crystal; space group; method; result; experimental value
LaSiTe3; R-3; HSE; theoretical lowest direct bandgap 1.73 eV; -
Li5GaF8; Cmmm; HSE; theoretical lowest direct bandgap 9.47 eV; -
Ba3Sr4O7; Immm; HSE; theoretical lowest direct bandgap 3.86 eV; -
Mg2CdSe3; Cc; HSE; theoretical lowest direct bandgap 2.84 eV; -
cuprous chromite; P6_3/mmc; HSE; theoretical lowest direct bandgap 3.49 eV; CuCrO2 (R-3m): smallest direct gap = 3.24 eV (powder, 295 K, diffuse reflectance)
lanarkite-type dilead molybdate; -; HSE; theoretical lowest direct bandgap 4.07 eV; -
TTCP (TTCP); -; HSE; theoretical lowest direct bandgap 6.19 eV; -
strontium orthoplumbate; Pbam; r2SCAN+rVV10; theoretical lowest direct bandgap 2.05 eV; optical gap = 1.75 eV (roughly, at room temperature, by diffuse reflectance, on a powder)
CaH4As2O8; P-1; HSE; theoretical lowest direct bandgap 6.17 eV; -
MgFeGaO4; P4_122; r2SCAN+U; theoretical lowest direct bandgap 2.39 eV; -
defect chalcopyrite mercury gallium selenide; -; HSE; "theoretical lowest direct bandgap 1.86 eV; theoretical SOC-corrected band gap 1.71 eV"; smallest direct gap = 1.95 eV (thiogallate, 300 K, optical), band gap = 1.95 eV
rutile MgF2; P42/mnm; HSE; theoretical lowest direct bandgap 9.47 eV; band gap = 12.4 eV (reflectance)
TlAgS; Pnma; HSE06+D3; "theoretical lowest direct bandgap 1.43 eV; theoretical SOC-corrected band gap 1.09 eV; mass density 8.90 g/cm^3; energy relative to competing phases -9 meV per atom"; -
thallium indium disulfide-III; P6_3/mmc; HSE; "theoretical lowest direct bandgap 1.98 eV; theoretical SOC-corrected band gap 0.83 eV"; TlInS2 (layered, C2/c): smallest direct gap = 2.58 eV (10 K, absorption and reflection spectroscopy), band gap = 2.28 eV (fundamental absorption edge)
KZnSb; P6_3/mmc; HSE; theoretical lowest direct bandgap 1.33 eV; -
BaZnPF; P4/nmm; HSE; theoretical lowest direct bandgap 1.22 eV; -